| compound | symmetry | system | experiment | method | remark | result |
|---|---|---|---|---|---|---|
| HgGa2Po4 | I-42m | - | - | r2SCAN meta-GGA | - | lattice parameter a 6.180 Å; lattice parameter c 12.92 Å |
| half-Heusler UNiSn | - | Cu-for-Ni substitution, 1 of 8 replaced | - | DFT (PBEsol) | - | lattice parameter a 6.310 Å; average nearest-neighbor distance at the 8-coordinate dopant site 2.762 Å; relative variation of the volume per atom 0.670 % |
| cubic MgPt₆Pd | Fm-3m | Li-for-Mg substitution, 1 of 4 replaced | - | r2SCAN meta-GGA | - | lattice parameter a 7.837 Å; average nearest-neighbor distance at the 12-coordinate dopant site 2.752 Å; relative variation of the volume per atom -0.694 % |
| hexagonal Ba₂IrO₆ | P6₃mc | Fe-for-Ir substitution, 1 of 4 replaced | - | r2SCAN meta-GGA | - | lattice parameter a 5.743 Å; lattice parameter c 9.252 Å; average nearest-neighbor distance at the 6-coordinate dopant site 1.809 Å; relative variation of the volume per atom 0.222 % |
| trigonal InGa₇TeSe₇ | P3m1 | - | - | r2SCAN+D3(BJ) | - | lattice parameter a 3.828 Å; lattice parameter c 32.55 Å |
| trigonal MgCdSTe | P3m1 | - | - | DFT (PBEsol) | - | lattice parameter a 4.322 Å; lattice parameter c 21.02 Å |
| cubic Mn₄N (tetramanganese nitride) | Pm-3m | Bi-for-Mn substitution (12-fold site), 3.12% Bi doping | - | DFT (PBEsol) | doubtful | lattice parameter a 3.727 Å; average nearest-neighbor distance at the 12-coordinate dopant site 2.893 Å; relative variation of the volume per atom 3.413 % |
| triclinic InAl₅As₆ | P1 | - | - | r2SCAN meta-GGA | - | lattice parameter a 5.744 Å; b 7.033 Å; lattice parameter c 8.129 Å |
| Pt2Al3 | P-3m1 | Zr substituting for Pt, 1 in 18 | - | r2SCAN meta-GGA | - | lattice parameter a 4.244 Å; lattice parameter c 5.219 Å; average nearest-neighbor distance at the 11-coordinate dopant site 2.833 Å; relative variation of the volume per atom 2.171 % |
| tetragonal Hf₅ZrCo₄ | P4/mmm | - | - | DFT (PBEsol) | - | lattice parameter a 3.139 Å; lattice parameter c 16.63 Å |
| monoclinic FeSeO₃F | P2₁/c | S-for-O substitution (site 1 of 3), 1 of 24 replaced | - | r2SCAN meta-GGA | not the ground state | lattice parameter a 5.012 Å; b 5.231 Å; lattice parameter c 12.52 Å; average nearest-neighbor distance at the 2-coordinate dopant site 2.222 Å; relative variation of the volume per atom 2.272 % |
| monoclinic Y₄NiPd₁₅P₈ | C2 | - | - | r2SCAN meta-GGA | - | lattice parameter a 9.258 Å; b 13.04 Å; lattice parameter c 8.160 Å |
| Ti2Ag | I4/mmm | Si substituting for Ag, 1 in 9 | - | r2SCAN meta-GGA | - | lattice parameter a 2.953 Å; lattice parameter c 11.66 Å; average nearest-neighbor distance at the 12-coordinate dopant site 2.889 Å; relative variation of the volume per atom -0.779 % |
| tetragonal ScNiCu | I4mm | Pd-for-Cu substitution, 1 of 9 replaced | - | r2SCAN meta-GGA | - | lattice parameter a 3.209 Å; lattice parameter c 8.377 Å; average nearest-neighbor distance at the 14-coordinate dopant site 2.872 Å; relative variation of the volume per atom 0.864 % |
| Nb3S | Pm-3n | - | - | r2SCAN meta-GGA | - | lattice parameter a 5.055 Å; ρ_calc 7.988 g/cm³; average distance from each atom to its closest neighbor 2.602 Å; mean S–neighbor distance (12 nearest neighbors) 2.826 Å |
| monoclinic K₂CaHfSe₄ | P2/m | - | - | r2SCAN meta-GGA | - | lattice parameter a 7.209 Å; b 4.075 Å; lattice parameter c 7.903 Å |
| tetragonal Co₂Pt₂NiAl | P4mm | - | - | r2SCAN meta-GGA | - | lattice parameter a 2.708 Å; lattice parameter c 10.41 Å; ρ_calc 12.91 g/cm³; average distance from each atom to its closest neighbor 2.541 Å; minimum distance between any two atoms 2.443 Å |
| rhombohedral Pb₃SnSe₂Te₂ | R3m | I-for-Te substitution (next to 6 Pb), 1 of 8 replaced | - | r2SCAN meta-GGA | - | lattice parameter a 4.484 Å; lattice parameter c 43.77 Å; average nearest-neighbor distance at the 6-coordinate dopant site 3.382 Å; relative variation of the volume per atom 0.910 % |
| 2H-aluminum nitride | - | - | a = 3.11, c = 4.975 Å (hcp) | r2SCAN meta-GGA | - | lattice parameter a 3.107 Å; lattice parameter c 4.979 Å |
| orthorhombic LaFeO₃ (lanthanum ferrite) | Pnma | - | a = 5.563, b = 7.843, c = 5.552 Å (diffraction, on the paper's own axes) | DFT (PBEsol) | - | lattice parameter a 5.377 Å; b 7.602 Å; lattice parameter c 5.440 Å |
| tetragonal Co₂PtPd | P4/mmm | Li-for-Pd substitution, 12.5% Li doping | - | DFT (PBEsol) | - | lattice parameter a 2.641 Å; lattice parameter c 14.66 Å; average nearest-neighbor distance at the 12-coordinate dopant site 2.617 Å; relative variation of the volume per atom -0.450 % |
| tetragonal SrRuO₃ (SRO) | I4/mcm | Si-for-Ru substitution, 1 of 8 replaced | - | r2SCAN meta-GGA | - | lattice parameter a 5.485 Å; lattice parameter c 7.875 Å; average nearest-neighbor distance at the 6-coordinate dopant site 1.830 Å; relative variation of the volume per atom -2.347 % |
| KNaPb2Br6 | R3 | - | - | r2SCAN meta-GGA | - | lattice parameter a 7.791 Å; lattice parameter c 20.59 Å |
| trigonal W₃VS₅Se₃ | P3m1 | - | - | r2SCAN+D3(BJ) | - | lattice parameter a 3.216 Å; lattice parameter c 25.16 Å |